First-principles data

At the PET-OMAD-S (machine-learned potential) level, V2MoS6 (#136) (under an applied pressure of 10 GPa) shows a cell volume per atom of 15.7 Å³ per atom.
According to AM05, CoNiCu (I4mm) has a near-Fermi-level density of states (DOS, window half-width ≈ 0.2 eV) of 0.886 states/eV per atom, a mean carrier speed at the Fermi energy of 3.175 10⁵ m/s, an electron spin polarization in an energy window around EF of -62.70 % and a largest single-site spin moment (m_max) of 1.568 μB.
According to GGA-PBE, NbVCSi (#123) has a ρ_calc of 5.869 g/cm³, an average distance from each atom to its closest neighbor of 2.309 angstrom, a lattice parameter a of 3.266 angstrom, a lattice parameter c of 4.880 angstrom and an average distance from the V site to its 6 nearest neighbors of 2.353 angstrom.
According to r²SCAN, MnPtGe (P42/mmc) has a near-Fermi-level density of states (DOS, window half-width ≈ 0.2 eV) of 0.351 states/eV per atom, an electron spin polarization in an energy window around EF of 3.70 % and a largest single-site spin moment (m_max) of 4.149 μB.
According to GW (G₀W₀@PBE), W2SSe2Te (#156) has a calculated smallest valence-to-conduction band gap at the same k-point of 1.218 eV.
According to PBE0@PBE, CdZnW2O8 (#3) has a calculated smallest valence-to-conduction band gap at the same k-point of 5.463 eV.
At the LDA level, BeCl2 (#225) shows a calculated smallest valence-to-conduction band gap at the same k-point of 1.851 eV.
At the LDA level, Y2Se2HI (#25) ((010) biaxial strain, ε = +3%) (remark: doubtful: the gap is so narrow that the bands may be crossed or inverted) shows a calculated band gap Eg of 0.03 eV.
Experimentally, unstrained NbOCl3 (P42/mnm) has a volume of 23.40 Å³/atom (diffraction). At the r2SCAN+D3(BJ) level, NbOCl3 (P42/mnm) (-2.4% biaxial strain in the (001) plane) shows a cell volume per atom of 21.6 Å³ per atom.
When Mg3Sb2 (P-3m1) is measured, the volume is 26.18 Å³/atom (diffraction). At the PET-OMat-S (machine-learned potential) level, Mg3Sb2 (P-3m1) shows a cell volume per atom of 26.5 Å³ per atom.
At the PET-OMAD-S (machine-learned potential) level, AuF (#225) shows a cell volume per atom of 15.1 Å³ per atom.
At the PBE+D3 level, Si3C5 (P-43m) (-1.5% biaxial strain in the (001) plane) (remark: without LO-TO splitting) shows a highest phonon wavenumber at q = 0 (without LO–TO splitting) of 923 cm^-1.